Calculations on nickel (#225) with DFT-PBE yield a magnetic moment of 0.65 μ_B/atom. Measurements on it find a saturation moment per atom of 0.606 μB (extrapolated to 0 K). With DFT-PBEsol, we obtain for NiBi₂SnO₆ (#8) (remark: not the ground state) a magnetic moment of 0.19 μ_B/atom. Calculations on MnFe₃ (#12) (+2% biaxial strain in the (001) plane) with DFT-PBE (remark: doubtful) yield a magnetic moment of 0.86 μ_B/atom. With DFT (r2SCAN), we obtain for lithium iron nitride (#72) a magnetic moment of 0.32 μ_B/atom. Calculations on Ti2Nb3VN6 (Cm) with WC yield a magnetic moment of 0.03 μ_B/atom. With PW91+U, we obtain for KEuHfWO₆ (#216) (at 6 GPa) a magnetic moment of 0.70 μ_B/atom. With DFT-PBE, we obtain for EuZnAlP₂ (#8) a magnetic moment of 1.39 μ_B/atom. With DFT (r2SCAN), we obtain for lithium iron phosphate (#82) (spins ferromagnetic) a magnetic moment of 0.57 μ_B/atom. When LiFePO4 (orthorhombic olivine, Pnma) is measured, the saturation moment per atom is 0.6286 μB (single crystal, in a saturating field, 5 K, pulsed-field magnetization). With DFT (LDA), we obtain for SmMn₂Si₂ (#139) (-3% biaxial strain in the (001) plane) a magnetic moment of 1.69 μ_B/atom. With DFT-PBEsol, we obtain for CuZn₂O₃ (#146) (at 5 GPa) a magnetic moment of 0.13 μ_B/atom. With DFT (r2SCAN), we obtain for O3-potassium chromium disulfide a magnetic moment of 0.75 μ_B/atom. Calculations on Cr2OTeI2 (Pmm2) with rev-vdW-DF2 yield a magnetic moment of 1.01 μ_B/atom. With LAK, we obtain for LaFeAl₂O₆ (#123) (remark: not the ground state) a magnetic moment of 0.50 μ_B/atom. With WC, we obtain for MnFe₃Pt₄ (#139) (on the lattice of MnFe3Ni4) a magnetic moment of 1.36 μ_B/atom. Calculations on vanadium monoselenide (#194) with MS2 (remark: not the ground state) yield a magnetic moment of 1.37 μ_B/atom. Calculations on AuCrTe₂ (#164) with HSE03 yield a magnetic moment of 0.79 μ_B/atom.